When monoclinic Cs2KAc3Te6 (C2/m) is calculated with DFT-r2SCAN (remark: doubtful), the mean electron effective mass is 0.51 m_e.
When orthorhombic ordered RbKSe0.5S0.5 (Pmn2_1) (+1% biaxial strain in the (010) plane, other dimensions held) is calculated with TASK, the calculated smallest direct gap is 4.872 eV.
We ran DFT-HSE06 on Cs2ThBr5I (I4mm) (-1.6% uniaxial strain along [100]) and found that its calculated smallest direct gap is 4.855 eV, its energy relative to the unstrained cell is 0.386 meV/atom and its uniaxial stress, positive in tension is -0.189 GPa.
We ran r2SCANh on CaRuO4 (I41/a) and found that its net magnetic moment is 0.0 μB/atom.
We ran DFT-r2SCAN on cubic VCu (Pm-3m) and found that its density of states within about 0.2 eV of the Fermi level is 0.769 states/eV per atom and its mean Fermi velocity is 2.179 10⁵ m/s.
We ran AM05 on Nb3MoRu2 (Cmmm) and found that its density of states within about 0.2 eV of the Fermi level is 0.773 states/eV per atom.
We ran HISS+SOC on tetragonal ordered Mg0.2Hg0.8S0.2Te0.8 (I-4m2) (at 3 GPa) and found that its calculated band gap is 0.8 eV.
When hexagonal Hf4AlAsN2 (P-6m2) is calculated with PET-MAD-S 1.6 (machine-learned potential), the formation energy is -1.3 eV/atom.
We ran evGW@r2SCAN on orthorhombic H2HgNCl (Pmma) (-0.5% uniaxial strain along [010]) and found that its calculated smallest direct gap is 5.609 eV.
When B11 TiAg (P4/nmm) (+0.8% uniaxial strain along [110]) is calculated with HISS (remark: without LO-TO splitting), the highest zone-center phonon frequency is 327 cm-1.
When orthorhombic Zr2Pd4HgAu (Cmmm) is calculated with r2SCAN+D3(BJ), the volume is 17 Å³/atom.
When cubic MnCoNiMg (F-43m) is calculated with DFT-HSE06 (remark: doubtful), the bulk modulus is 66 GPa.
We ran DSH on tetragonal ordered PbS0.5Se0.5 (I4_1/amd) (at 1 GPa) and found that its calculated smallest direct gap is 0.488 eV. As measured, PbS0.5Se0.5 (alloy, Fm-3m) at ambient pressure has a band gap of 0.33 eV (300 K).
When GeInSbSe (P3m1) is calculated with rev-vdW-DF2, the lowest optical phonon at the zone centre (negative if imaginary) is 36.53 cm⁻¹.
We ran vdW-DF-cx on cubic Cs2LiSb (F-43m) and found that its formation energy is -0.5 eV/atom.
We ran rVV10 on rhombohedral In2N (R-3m) and found that its formation energy is 0.3 eV/atom.
We ran DFT-r2SCAN on trigonal Sc6O (P-31m) (-3% uniaxial strain along [0001]) and found that its calculated band gap is 0.0 eV.
When Na3HF2 (Immm) (-0.8% uniaxial strain along [001]) is calculated with DFT-PBEsol, the energy relative to the unstrained cell is 0.165 meV/atom and the uniaxial stress, positive in tension is -0.518 GPa.
We ran DFT-HSE06 on CaMn2P2 (P-3m1) (+1.5% uniaxial strain along [0001], other dimensions held) and found that its net magnetic moment is 2.0 μB/atom.
We ran GFN1-xTB (tight binding) on rock-salt VC (Fm-3m) and found that its volume is 9 Å³/atom. In experiments on it, the volume is 9.14 Å³/atom (diffraction).
When ZrPtPb (F-43m) is calculated with DFT-r2SCAN, the mean electron effective mass is 0.80 m_e.
When Sr3Ti2ZrO9 (P-3m1) is calculated with MACE-MPA-0 (machine-learned potential), the lowest optical phonon at the zone centre (negative if imaginary) is -81.27 cm⁻¹.
We ran evGW0@r2SCAN on rhombohedral ordered Ga0.4Sc0.4Al0.2N (R3m) (at 3 GPa) and found that its calculated smallest direct gap is 2.755 eV.
When trigonal ordered TlGaS1.5Te0.5 (P3m1) is calculated with rVV10, the shear modulus (Hill average) is 13.07 GPa, the Young's modulus (Hill average) is 34.03 GPa, the elastic constant C11 is 60.78 GPa, the elastic constant C12 is 19.23 GPa and the elastic constant C13 is 15.12 GPa.